Simulation summary

Crystal & Symmetry & System & Method & Remark & Result & measured \\
\hline
Au3 Mn1 & I4/mmm, tetragonal & - & optB86b-vdW & not the ground state & calculated band gap 0.0 eV & - \\
As1 In1 S1 Zn1 & R3m, rhombohedral & - & PBEsol & without LO-TO splitting & highest zone-center phonon frequency 276 cm⁻¹ & - \\
As3 Bi1 Ga6 Sb2 & C2/m, monoclinic & - & SevenNet-0 (machine-learned potential) & - & volume 23 Å³ per atom & - \\
Mo2WRu4Co & C2/m & - & r2SCAN & - & density 12.46 g/cm³; mean distance to the nearest neighbour 2.687 Å; lattice constant a 7.552 Å; lattice constant b 7.715 Å; lattice constant c 5.374 Å; β of the conventional cell 134.4 ° & - \\
F6 Pd1 Sr1 & R$\bar{3}$, rhombohedral & - & r2SCAN & - & formation energy -2.5 eV per atom & - \\
ordered Hg$_{0.5}$Zn$_{0.5}$SnSb$_{2}$ & Fmm2, orthorhombic & - & vdW-DF-cx & doubtful: it includes the strain energy of another functional's geometry & energy relative to the I-4 order 5.236 meV/atom & - \\
ordered ZrIrSi$_{0.75}$Ge$_{0.25}$ & Pm, monoclinic & uniaxial [100] strain of -4.5% & MACE-MPA-0 (machine-learned potential) & - & energy relative to the unstrained cell 21.52 meV/atom; uniaxial stress, positive in tension -9.077 GPa & - \\
Np & P4/nmm, tetragonal & biaxially strained by +2.4% in the (001) plane & SevenNet-l3i5 (machine-learned potential) & - & volume 19 Å³ per atom & unstrained Np (Pnma): volume 19.22 Å³/atom (diffraction) \\
Ge1 Pb2 Pd9 & P$\bar{3}$m1, trigonal & - & PET-OMat-S (machine-learned potential) & without LO-TO splitting & highest zone-center phonon frequency 187 cm⁻¹ & - \\
Hf4 N3 & C2/m, monoclinic & biaxially strained by -1% in the (001) plane & PBEsol & - & calculated band gap 0.0 eV & - \\
Pd2Au3CuIn3 & P-62m & at 5 GPa & vdW-DF3-opt1 & - & volume 17 Å³ per atom & - \\
ordered In$_{0.75}$Al$_{0.25}$Sb$_{0.375}$As$_{0.625}$ & R3m, rhombohedral & at a pressure of 1 GPa & SOGGA & - & calculated band gap 0.0 eV & - \\